r2SCAN run on YNi9Zn2 (#127), (001) surface plane (remark: on the Ni side of (001), nearest to Ni) finished: r2SCAN E_act for H2S_ads dissociation = 0.17 eV, H2S dissociation TS energy (r2SCAN) = -0.752 eV
r2SCAN run on Gd3Ni6Ga2 (#229) finished: G = 55 GPa, elastic modulus = 141 GPa
r2SCAN run on Ba5Bi3O11 (Amm2) finished: volume = 18 Å³/atom
r2SCAN run on Ba3Mg4Sn4 (#71) finished: density ρ = 4.83 g/cm^3, formation energy ΔEcp relative to the most competing phases = 24 meV per atom, E_coh = 2.98 eV/atom, DOS(EF) = 0.11 per eV per atom
PBEsol run on HfNbC2 (R-3m) finished: volume = 12 Å³/atom
r²SCAN+rVV10 run on chalcopyrite BeSnAs2, (110) surface plane finished: semilocal EA = 4.17 eV, ionization potential (semilocal DFT) = 5.11 eV
r²SCAN (on a learned potential's structures, which DFT didn't relax again where its forces were small, with any size correction from that potential's own relaxations) run on tetragonal Sr2ZnMoO6 (remark: here with no correction for the supercell's size) finished: hydrogen interstitial migration energy for three-dimensional diffusion = 0.633 eV
r²SCAN+DMFT at 600 K with a fixed double counting run on L12 FePd3, double counting: fixed, kelvin: 600 finished: magnetic-ion contribution to the states at the poorer edge of the DMFT gap (0 if there is no gap or a wide band sets it) = 0.00 %
r2SCAN run on Mn8CoNi9Al18 (C2/m) finished: density ρ = 5.56 g/cm^3, formation energy ΔEcp relative to the most competing phases = 23 meV per atom, E_coh = 4.30 eV/atom, DOS(EF) = 0.46 per eV per atom
GW (G0W0@r²SCAN) run on DySeF (#62), start: r²SCAN (remark: 4f levels left out) finished: calculated bandgap energy = 4.8 eV
r²SCAN+U run on Sr2CrTaO6 (#225), neutral point defect V_Cr, Cr-rich regime finished: formation energy E_f = 8.1 eV
r2SCAN run on magnesium oxide (MgO) (#225) finished: calculated bandgap energy = 5.6 eV [measured: band gap = 7.77 eV (reflectance)]
r²SCANh run on Sr8AlHf7N16 (#12) finished: formation energy from the elements = -1.4 eV/atom
r2SCAN run on TaNb2Be9 (#166), (10-11) surface plane finished: specific surface energy = 3.0 J m⁻²
the study of adsorption in HSE06 (starting from r²SCAN's structures) run on epsilon-tantalum nitride (#189), (10-11) surface plane finished: H adsorption energy (HSE06) = -1.042 eV
a search for surface states (r²SCAN) run on AlSiTe (#166) finished: calculated energy depth to which empty surface states extend into the bandgap = 0.00 eV, calculated band gap narrowing due to occupied surface states = 0.00 eV, calculated portion of the bandgap spanned by surface states = 0.00 eV
RPBE run on BaFe2Si2 (I4/mmm), (001) surface, slab: large finished: N adsorption energy (RPBE) = 0.04 eV
r²SCAN, against HSE06's band edges run on NaCl-type magnesium selenide, point defect Li_Mg finished: ionisation energy of the defect's deepest level with respect to the closer band edge = 0.22 eV, acceptor transition level relative to the valence band maximum = 0.22 eV
r²SCAN+rVV10 run on MnRh3 (#221), neutral point defect V_Rh finished: change in total cell magnetization due to one vacancy = 0.00 Bohr magnetons
the study of adsorption in HSE06+D4 (starting from r²SCAN's structures) run on Ti2NbGe2 (P4/mbm), (221) surface finished: O adsorption energy (HSE06+D4) = -2.904 eV
r2SCAN run on Zr2CoAs (#11) finished: density ρ = 7.41 g/cm^3, formation energy ΔEcp relative to the most competing phases = 22 meV per atom, E_coh = 5.57 eV/atom, DOS(EF) = 0.59 per eV per atom
r2SCAN run on BaZn2O3 (Immm) finished: separation between the STH level and the top of the valence band = 1.03 eV, self-trapping energy of the hole polaron = 0.10 eV
r2SCAN run on BaRhSn4 (#63) finished: formation energy from the elements = -0.5 eV/atom
r2SCAN run on CaSnSe2 (#166) finished: net magnetization = 0.0 μB/atom
r²SCAN+rVV10 run on HgGa4Sb4Te (#8) finished: compression modulus = 52 GPa
r2SCAN run on NdNiB5O10 (#14) finished: density ρ = 4.47 g/cm^3, formation energy ΔEcp relative to the most competing phases = -8 meV per atom
r2SCAN run on Zr3Au (#221) finished: volume = 21 Å³/atom [measured: Zr3Au (Pm-3n): volume = 20.64 Å³/atom (diffraction)]
r²SCAN+rVV10 run on RbCd2Cl5 (#63) finished: formation energy from the elements = -1.7 eV/atom
r²SCAN+rVV10 run on Hg8Cd3PtTe8S4 (#8), spin polarization neglected finished: volume = 30 Å³/atom
r2SCAN run on CdInSbTe (R3m) finished: volume = 35 Å³/atom
r²SCAN+rVV10 run on CsHg3 (#194) finished: G = 4 GPa, elastic modulus = 11 GPa
r²SCAN+DMFT at 600 K with a fixed double counting, paramagnetic run on ZrCoSi (#62), double counting: fixed, kelvin: 600 finished: Eg (DMFT, paramagnetic) = 0.0 eV, largest persistent on-site moment along one axis in the paramagnetic DMFT solution = 0.16 Bohr magnetons